First-principles data

We ran r2SCAN+D3(BJ)-ATM on 1T-SnSSe and found that its bulk modulus is 32 GPa.
When Li₂TaVO₆ (R-3) is calculated with DFT (PBEsol), the average volume per atom is 10 Å³/atom.
We ran MACE-MPA-0 (machine-learned potential) on ordered PdGe₀.₂₅Si₀.₇₅ (R3) and found that its average volume per atom is 15 Å³/atom.
When Zr₃C₂N (P6₃22) is calculated with DFT (PBEsol), the density of states within about 0.4 eV of the Fermi energy is 0.313 states/eV per atom.
When ordered CdS₀.₅Te₀.₅ (Pmmn) is calculated with DFT (PBEsol), the density of states within about 0.2 eV of the Fermi energy is 0.199 states/eV per atom.
We ran DFT (PBE) on PNbO₄ (Cmcm) (remark: without LO-TO splitting) and found that its highest optical phonon frequency at Γ is 1017 cm⁻¹.
We ran DFT (PBE) on InGaO3 (R-3) and found that its hole effective mass (harmonic mean over directions) is 1.814 m0.
When CoSi (Pmmn) is calculated with RPBE, the net spin moment is 0.2 μB/atom.
We ran DFT (PBEsol) on rutile TiO₂ (P4₂/mnm) (-1% uniaxial strain parallel to [001]) and found that its lowest optical-branch frequency at the BZ center (negative for an imaginary mode) is 96.66 cm⁻¹, its ⟨ε_∞⟩ is 7.893 and its static refractive index n(0) averaged over directions is 2.809. In the lab, unstrained TiO2 (rutile, P42/mnm) shows an electronic permittivity of 7 (single crystal, direction not clearly stated) and a refractive index of 2.7 (in air).
We ran DFT (LDA) on ordered Ba₀.₅Sr₀.₅Hf₀.₅Ti₀.₅O₃ (Pmm2) (ε_biax = -1.5% in the (001) plane) and found that its lattice parameter along the a axis is 5.542 angstrom, its cell length b is 5.546 angstrom, its cell parameter along the c axis is 4.105 angstrom, its ρ is 7.205 g/cm³, its average nearest-neighbor distance ⟨d_NN⟩ is 2.078 angstrom and its shortest bond length from Hf to its first coordination sphere is 2.020 angstrom.
We ran DFT (PBE) on In₃PSb₂ (I-4m2) (+1.5% biaxial strain parallel to (001), zero out-of-plane strain) and found that its energy relative to the unstrained structure is 4.222 meV/atom and its mean biaxial stress (tension positive) is 1.328 GPa.
When InCoF₄ (P-43m) is calculated with LAK (remark: doubtful), the density of states within about 0.2 eV of the Fermi energy is 0.191 states/eV per atom and the DOS spin polarization near E_F is -53.66 %.
We ran PBE+U on La₂Zn₂CrO₇ (P-42₁m) and found that its largest local magnetic moment (spin contribution) is 1.980 μB.
We ran DFT (PBE) on SrN2 (I4/mmm) (on the lattice of CaN2) and found that its average nearest-neighbor distance ⟨d_NN⟩ is 1.616 angstrom and its mean bond length between the Sr site and its 10 nearest neighbours is 2.580 angstrom.
We ran DFT (PBE) on Ba3Ti2ZrO9 (Cmmm) (-2.4% biaxial strain in the (001) plane, other dimensions held) and found that its energy relative to the unstrained structure is 21.05 meV/atom and its mean biaxial stress (tension positive) is -10.55 GPa.
We ran rigid-ion Morse (force field) on ordered Ge₀.₇₅Si₀.₂₅O₂ (R-3) (ε_biax = +1.2% in the (0001) plane) and found that its energy relative to the unstrained structure is 3.868 meV/atom and its mean biaxial stress (tension positive) is 5.851 GPa.
When Pt3HgO6 (Cmmm) is calculated with DFT (PBEsol), the ΔE_f is -0.6 eV atom⁻¹.
When ordered K₀.₅Na₀.₅GaTe₂ (I422) is calculated with MACE-MPA-0 (machine-learned potential), the lowest optical-branch frequency at the BZ center (negative for an imaginary mode) is 29.10 cm⁻¹.
When PtAu (P-6m2) (ε_biax = +0.75% in the (0001) plane) is calculated with DFT (PBEsol) (remark: doubtful), the density of states within about 0.2 eV of the Fermi energy is 0.536 states/eV per atom.
When Pb₂TiSnO₆ (P4/mmm) is calculated with DFT (r2SCAN), the average volume per atom is 13 Å³/atom.
We ran SevenNet-l3i5+D3(BJ) (machine-learned potential) on CsLiTaNbO6 (R3m) (remark: without LO-TO splitting) and found that its highest optical phonon frequency at Γ is 865 cm⁻¹.
When Rh₃Si₂ (P-3m1) is calculated with DFT (PBE), the computed electronic band gap is 0.0 eV.
When zircon-type YAsO₄ (+0.8% uniaxial strain parallel to [100]) is calculated with PET-MAD-S 1.6+D3(BJ) (machine-learned potential), the average volume per atom is 13 Å³/atom. Measurements on unstrained YAsO4 (I41/amd) find a volume of 12.40 Å³/atom (diffraction).
When 2H-Si is calculated with DFT (PBE), the Debye temperature derived from elastic moduli is 625.1 K. Experimentally, Si (phase not stated) has a Debye temperature of 625 K (100 to 300 K, calorimetric, chosen to fit specific heat at 100-300 K).
When ordered HgCl₀.₅I₀.₅ (I4mm) (+1% uniaxial strain parallel to [110]) is calculated with HSE06@PBE, the computed electronic band gap is 2.6 eV.
We ran LDA+U on ZnMnO₂ (C2/m) and found that its net spin moment is 0.0 μB/atom.
When rutile SnO2 (P42/mnm) (+2% biaxial strain in the (001) plane) is calculated with DFT (LDA), the lattice parameter along the a axis is 4.825 angstrom, the cell parameter along the c axis is 3.156 angstrom, the ρ is 6.812 g/cm³, the average nearest-neighbor distance ⟨d_NN⟩ is 2.059 angstrom, the shortest bond length from O to its first coordination sphere is 2.059 angstrom and the maximum first-shell bond length around oxygen is 2.088 angstrom. In experiments on unstrained SnO2 (P42/mnm), the density is 6.95 g/cm³ (298 K). In experiments on unstrained SnO2 (tetragonal, P42/mnm), a = 4.761, c = 3.201 Å (polycrystal, minority phase in sintered SnTe pellet, powder XRD Rietveld).
When ScAl3O6 (R3) (+3.6% uniaxial strain along [0001]) is calculated with MACE-MPA-0 (machine-learned potential) (remark: without LO-TO splitting), the highest optical phonon frequency at Γ is 681 cm⁻¹.
When ordered Ga₀.₅Al₀.₅As₀.₈₇₅Sb₀.₁₂₅ (Pm) (-3% uniaxial strain parallel to [001]) is calculated with PBE+D4, the hole effective mass (harmonic mean over directions) is 0.153 m0.
We ran vdW-DF2 on Hg₂SO₄ (P2/c) (ε_biax = -3% in the (001) plane) and found that its computed minimum direct energy gap is 2.236 eV.
We ran SevenNet-0 (machine-learned potential) on CoNiGeSi (Pmn2₁) (uniaxially strained by +2.4% along [010], zero transverse strain) and found that its energy relative to the unstrained structure is 5.130 meV/atom and its σ_uniaxial (tensile > 0) is 5.257 GPa.
When ordered Rb₀.₅K₀.₅Cl (P4/mmm) (+1.5% uniaxial strain parallel to [100]) is calculated with GW (G0W0 from PBE), the computed electronic band gap is 7.6 eV.